crystal & symmetry & method & lattice constant a [Å] & density [g cm⁻³] & average nearest-neighbor distance [Å] & experiment \\
\hline
cubic CsTlF3 & No. 225 & r2SCAN & 9.568 & 5.980 & 2.462 & a = 9.545 Å (synchrotron powder XRD) \\